Calculations on CdZn3Se4 (space group I-42m) with r2SCAN+rVV10 yield a B0 of 64 GPa.
With DFT-r2SCAN, we obtain for Li5Au6Ge (space group Immm) a B0 of 74 GPa.
With DFT-r2SCAN, we obtain for S2Sc3Se2 (space group C2/m, No. 12) a B0 of 67 GPa.
With DFT-r2SCAN, we obtain for TiMo (space group Cmmm) a B0 of 184 GPa.
With DFT-r2SCAN, we obtain for Fe4Ni5Zn (space group Pmmm) a B0 of 188 GPa.
With DFT-r2SCAN, we obtain for GaLi4Zn3 (space group P-4m2, No. 115) a B0 of 49 GPa.
Calculations on chalcopyrite LiGaTe2 (space group I-42d) with r2SCAN+rVV10 yield a B0 of 31 GPa.
With DFT-r2SCAN, we obtain for As3CuGe2 (space group Cc, No. 9) a B0 of 72 GPa.
Calculations on LiTi2S4 (space group C2/m) with DFT-r2SCAN yield a B0 of 50 GPa.
With r2SCAN+rVV10, we obtain for GaAlSnTe (space group Cc) a B0 of 47 GPa.
With DFT-r2SCAN, we obtain for Se2SiY3 (space group Immm, No. 71) a B0 of 76 GPa.
Calculations on Sc2Si4V3 (space group P21/c, No. 14) with DFT-r2SCAN yield a B0 of 139 GPa.
Calculations on Al2AuSc (space group Cmcm, No. 63) with DFT-r2SCAN yield a B0 of 113 GPa.
Calculations on Cu4InSc (space group F-43m, No. 216) with DFT-r2SCAN yield a B0 of 128 GPa.
Experiment gives ScN (Fm-3m) a bulk modulus of 221 GPa (powder, synchrotron XRD in a diamond anvil cell to 53.9 GPa). Calculations on rock-salt ScN (space group Fm-3m) with r2SCAN+rVV10 yield a B0 of 217 GPa.
Calculations on Zr4Ag2O (space group Fd-3m) with DFT-r2SCAN yield a B0 of 140 GPa.